Calculations on CaCu3Ga2 (P6/mmm) with r2SCAN yield a volume of 15.9 Å³ per atom.
Calculations on tetragonal Cs2ZrBr2F4 (I4/mmm) with r²SCAN+rVV10 yield a volume of 25.6 Å³ per atom.
Calculations on tetragonal Zr2PdPt3Si4 (P-4m2) with r2SCAN yield a volume of 16.2 Å³ per atom.
With r2SCAN, we obtain for ZrRuSi (P-62m) a volume of 15.9 Å³ per atom. When it is measured, the volume is 15.78 Å³/atom (diffraction).
With r²SCAN+rVV10, we obtain for Rb3BiNp2Te6 (C2/m) a volume of 38.8 Å³ per atom.
Calculations on monoclinic Co3O2F4 (C2/m) with r²SCAN+U yield a volume of 10.8 Å³ per atom.
With r2SCAN, we obtain for monoclinic Sr5In (C2/m) a volume of 48.6 Å³ per atom.
With r2SCAN, we obtain for monoclinic YMgFe (C2/m) a volume of 22.4 Å³ per atom.
With r2SCAN, we obtain for Hf10Ga3Sb3 (P-62m) a volume of 20.5 Å³ per atom.
With r2SCAN, we obtain for BaRhO3 (P63/mmc) a volume of 14.3 Å³ per atom.
Calculations on monoclinic InGaTiF6 (C2) with r²SCAN+U yield a volume of 19.1 Å³ per atom.
With r2SCAN, we obtain for tetragonal Mn3P2 (P-4m2) a volume of 15.0 Å³ per atom.